According to rVV10, ordered Sn0.75Ge0.25Se (No. 6) has a volume of 28 Å³ per atom.
At the DFT (r2SCAN) level, Al6N4PAs (P3m1) shows a volume of 14 Å³ per atom.
At the SCC-DFTB (tight binding) level, silver (Ag) (uniaxial strain ε = +2% along [110]) shows a volume of 19 Å³ per atom. Measurements on unstrained Ag (Fm-3m) find a volume of 17.06 Å³/atom (diffraction).
At the DFT (LDA) level, HfZr2S3Se3 (No. 156) shows a volume of 22 Å³ per atom.